DFT results

[Tersoff (force field)] CSi3 [P3m1], +1% uniaxial strain along [0001] (remark: without LO-TO splitting): top optical phonon = 844 cm-1
[SevenNet-l3i5 (machine-learned potential)] Mn3Ni3Sn2 [Amm2] (remark: without LO-TO splitting): top optical phonon = 296 cm-1
[r²SCAN] NaCl-type LiI, pressurized to 2 GPa (remark: without LO-TO splitting): top optical phonon = 177 cm-1; vs experimental value: LiI (Fm-3m): highest zone-centre phonon 144 cm⁻¹ (film, far-infrared transmission)
[r²SCAN] K2SrCdSb2 [Pmc21] (remark: without LO-TO splitting): top optical phonon = 153 cm-1